BeNa6O4 [P63mc, No. 186] was studied in r2SCAN, where its calculated band gap equals 2.71 eV.

Pb2Ca5S2I10 [P3m1, No. 156] was studied in HSE06, where its calculated band gap equals 2.27 eV.

Within HSE06, KCu3O2 [C2/c] is found to have a calculated band gap of 2.77 eV.

Within r2SCAN+rVV10, Cu2Cr5Se8 [P-3m1] is found to have a calculated band gap of 0.00 eV.

PtTmSb [F-43m, No. 216] was studied in PBE (remark: 4f levels left out), where its calculated band gap equals 0.00 eV.

Within HSE06, K2NaAlH5 [C2] is found to have a calculated band gap of 0.73 eV.

Within HSE06, lead monoxide (PbO) [Pmn21, No. 31] is found to have a calculated band gap of 2.55 eV. Measurements on PbO (phase not stated) find a band gap of 1.9 eV (298 K).

Na4CuAuAs2 [C2/m] was studied in HSE06, where its calculated band gap equals 1.08 eV.

AgTlS [Pnma, No. 62] was studied in an optimally tuned hybrid with spin-orbit coupling, where its calculated band gap equals 1.20 eV.

Within r2SCAN, CrZr2H6 [I4/mmm, No. 139] (treated as non-magnetic) is found to have a calculated band gap of 0.00 eV.

Al6LuGd [Fm-3m, No. 225] was studied in r2SCAN, where its calculated band gap equals 0.00 eV.

AgCsBr2 [Cmcm, No. 63] was studied in HSE06, where its calculated band gap equals 3.31 eV.

SnTiO3 [R-3, No. 148] was studied in HSE06, where its calculated band gap equals 2.22 eV. In the lab, it shows a band gap of 1.82 eV (powder, diffuse reflectance).

Within HSE06, RhNaO2 [Fd-3m, No. 227] is found to have a calculated band gap of 3.29 eV. As measured, RhNaO2 (R-3m) has a band gap of 1.8 eV (298 K, UV-vis diffuse reflectance).

ZrAg2SrSe4 [I222, No. 23] was studied in HSEsol, where its calculated band gap equals 0.95 eV.

lithium metaborate (LiBO2) [P2/c, No. 13] was studied in HSE06, where its calculated band gap equals 7.48 eV. Experimentally, LiBO2 (P21/c) has an optical gap of 7.56 eV (vacuum-UV transmission cutoff).